Computed values

| Compound | Space group | Case | experimental value | Method | Remark | Result |
|---|---|---|---|---|---|---|
| In<sub>3</sub>Pd<sub>2</sub>Sr<sub>2</sub> | C2/m, #12 | (001) slab, 7.0-Å-thick slab | - | HSE06 | doubtful: it includes the strain energy of another functional's geometry | surface energy per unit area 0.92 J m⁻² |
| NiAlNO | P4/nmm | (101) surface, 12.5 Å film | - | HSE12s | doubtful: it includes the strain energy of another functional's geometry | surface energy per unit area 0.67 J m⁻² |
| GaSF | Pnnm | sheet, 3 layers | - | r²SCAN | - | electron effective mass 0.33 m₀ |
| Ga<sub>4</sub>V<sub>8</sub>BC<sub>3</sub> | R3m, #160 | - | - | WC | doubtful: it includes the strain energy of another functional's geometry | mixing energy relative to V<sub>2</sub>GaC and V<sub>2</sub>GaB in the R3m structure -6.195 meV/atom |
| Pt<sub>5</sub>Cr | - | (010) film, approximately 12 Å thick, with Au on the outermost Pt sites | - | HSE06 | - | total magnetic moment per atom 0.57 μB per atom |
| Cd5S3Te2 | Imm2 | (100) surface, 6.5 Å film | - | r²SCAN | - | VBM depth below vacuum 5.87 eV |
| RbSrCl₂Br(100) surface | P4/mbm, no. 127 | 3.8 Å film | - | WC | - | E<sub>vac</sub> − E<sub>CBM</sub> 2.04 eV |
| K<sub>2</sub>RbP | Fm-3m, #225 | (110) slab, 8.4-Å-thick slab | - | HSE06 | - | computed band-gap energy 0.51 eV |
| germanium(II) sulfide | R3m, #160 | (11-20) slab, 11.3-Å-thick slab | GeS (orthorhombic (GeS-type, Pnma)): ionisation energy 5.7 eV (photoemission) | LDA | - | VBM depth below vacuum 5.04 eV |
| Fe<sub>4</sub>NbTi | P-3m1, #164 | (10-10) slab, 8.1-Å-thick slab | - | PBEsol | - | near-Fermi-level density of states (DOS, window half-width ≈ 0.2 eV) 1.425 states/eV per atom; spin polarization near E<sub>F</sub> -12.72 %; maximum local spin moment 2.085 μB |
| In6N3PAs2 | Cm | neutral In-on-As antisite (site 2 of 2), 36-atom cell, from the pure elements | - | PBEsol | - | formation energy E<sub>f</sub> 1.57 eV |
| L-Mg<sub>2</sub>NF | - | (001) slab, 10.0-Å-thick slab | - | HSE12s | - | VBM depth below vacuum 4.71 eV |
| AlSc<sub>4</sub>YN<sub>6</sub> | C2/m, #12 | Al<sub>Sc</sub><sup>0</sup> center (site 2 of 2), 36 atoms per supercell, pure elements as reference | - | PBEsol | - | formation energy E<sub>f</sub> 1.97 eV |
| SnNbTi<sub>2</sub> | Ama2, #40 | (110) slab, 10.7-Å-thick slab | - | r²SCAN | - | nearest-neighbor distance averaged over all atoms 2.682 Å; separation of the film's two opposite outermost atomic planes 9.198 Å; shortest nearest-neighbor distance 2.555 Å |
| Pt<sub>3</sub>Ge<sub>2</sub>Si<sub>2</sub> | P-1, #2 | Sb<sub>Ge</sub> center, 1-in-10 replacement | - | PET-MAD-S 1.6 (machine-learned potential) | - | substitution energy 0.43 eV |
| Sc2MnNiO6 | P21/c | neutral Ni vacancy, 40-atom cell | - | r2SCAN+rVV10 | not the ground state | total spin magnetic moment of the cell 16 μB; maximum local spin moment 2.726 μB |